Simulation summary

r²SCAN predicts that Pd₉Mn₇ in I4/mmm, No. 139 (pressurized to 3 GPa) (remark: not the ground state) has a lattice constant a of 8.309 Å, a c of 6.838 Å, a calculated density of 9.444 g/cc, an average distance from each atom to its closest neighbor of 2.639 Å, a distance from palladium to the closest atom in its first coordination shell of 2.610 Å and a longest center-to-vertex distance in the Pd coordination polyhedron of 3.196 Å. PET-OMat-S (machine-learned potential) predicts that Rb2PbBr4 in C2/m (remark: doubtful: it relaxed to a cell whose proportions differ from the given one's by over 8%) has a lowest zone-centre optic mode frequency (negative when imaginary) of 35.86 cm⁻¹. vdW-DF2 predicts that MgLi₂I₄ in Cmmm, No. 65 has a V/N of 32 Å^3/atom. PET-OMAD-S (machine-learned potential) predicts that NbWGe2Si2 in C2/m has an E_form of -0.4 eV/atom. DD-r2SCANH gives Ag₂ScNaCl₆ in R3, No. 146 (pressurized to 1.5 GPa) a computed band gap of 5.7 eV. GGA-PBEsol predicts that Zn2VSe4 in I-4 has a DOS within ~0.2 eV of E_F of 0.406 states/eV per atom, a spin polarization near E_F of 99.71 % and a maximum spin magnetic moment on a single atom of 1.064 μB. GGA-PBEsol gives CoPtO₂ in R3̄m, No. 166 (uniaxially strained by +1.5% along [0001]) a V/N of 10 Å^3/atom. MGGAC predicts that PbHf₂In₄O₁₂ in P1, No. 1 has a computed smallest direct gap of 2.387 eV. HSE predicts that Sn₂CdMg₃O₆ in P4mm, No. 99 has a computed smallest direct gap of 2.156 eV. As measured, KTaO3 (Pm-3m) has a smallest direct gap of 4.35 eV (single crystal, spectroscopic ellipsometry). TASK predicts that KTaO3 in Cmmm has a computed smallest direct gap of 3.946 eV. HSE gives Zn₂HgBe₂Se₅ in R3m, No. 160 a computed band gap of 1.5 eV. r²SCAN predicts that Zr2MnIr2CoAl2 in P-4m2 (remark: doubtful) has a V/N of 16 Å^3/atom.